DFT results

ZnO in F-43m; DFT (PBE); shear modulus (Hill average): 40.83 GPa; Young's modulus (Hill average): 110.9 GPa; elastic constant C11: 156.7 GPa; elastic constant C12: 116.2 GPa; elastic constant C44: 65.11 GPa; vs lab value: ZnO (hexagonal, P63mc): Young's modulus = 122 GPa (polycrystal, 293 K); ZnO (zincite, P63mc): shear modulus = 46.3 GPa (single crystal, 298 K, constant electric field)
antifluorite Rb₂S, at 2 GPa; GW (G₀W₀@PBE); calculated band gap: 3.79 eV
C₂HfSi in R3m, no. 160, under uniaxial strain of +2% in the [0001] direction; DFT (r2SCAN); energy relative to the unstrained cell: 5.440 meV/atom; uniaxial stress, positive in tension: 6.704 GPa
Ga₄N₃P in P-43m, no. 215; DFT (PBEsol); volume: 13.3 Å³ per atom
rock-salt NbC in Fm-3m, at 4 GPa; DFT (PBEsol); volume: 10.9 Å³ per atom; vs lab value: NbC (Fm-3m) at ambient pressure: volume = 11.16 Å³/atom (diffraction)
CHfN₂Ti₂ in I4/mmm, no. 139; DFT (r2SCAN) (remark: without LO-TO splitting); highest zone-center phonon: 635 cm⁻¹
hexagonal CW; PBE+SOC; volume: 10.5 Å³ per atom; vs lab value: volume = 10.32 Å³/atom (diffraction)
D022 Al₃Ti in I4/mmm, no. 139; DFT (r2SCAN); phonon-limited resistivity at 300 K: 9.5 μΩ cm; vs lab value: Al3Ti (I4/mmm): resistivity = 20 μΩ cm (film, approximate value)
C₃Nb₂Ta in P-3m1, no. 164, with the lattice vectors of Hf₂TaC₃; DFT (r2SCAN); resistivity times mean free path, ρλ (along c): 9.017 10⁻¹⁶ Ω m²
hcp Re in P6₃/mmc, no. 194; DFT (PBEsol) (remark: doubtful); density of states within about 0.2 eV of the Fermi level: 0.843 states/eV per atom
cubic H₂Lu; DFT (r2SCAN); density of states within about 0.2 eV of the Fermi level: 0.181 states/eV per atom; mean Fermi velocity: 7.695 10⁵ m/s; Drude plasma energy (mean over directions): 5.276 eV; resistivity times mean free path, ρλ (mean over directions): 13.89 10⁻¹⁶ Ω m²
Lu₃Pt₄Sb₄Y in P-43m, no. 215; DFT (PBEsol); shear modulus (Hill average): 53.95 GPa; Young's modulus (Hill average): 139.7 GPa; highest zone-centre vibration of the computed cell: 203.0 cm⁻¹; energy of mixing from YPtSb and LuPtSb in the F-43m structure: 0.706 meV/atom; Poisson's ratio (Hill average): 0.295; longitudinal speed of sound in a polycrystal: 4.012 km/s